PBEsol run on ZrTa5B6 [C2/m], +1% biaxial strain in the (001) plane finished: V/N = 12.4 Å3/atom
HSE06 run on cubic ErZrCo2 [Fm-3m] finished: V/N = 18.1 Å3/atom
PBEsol run on monoclinic MgSnP2O8 [C2/m] finished: V/N = 11.5 Å3/atom
HSE06+D3(BJ) run on triclinic C26H8Br2F14N2O4 [P-1] finished: V/N = 11.8 Å3/atom [measured: volume 11.57 Å³/atom (100 K, diffraction)]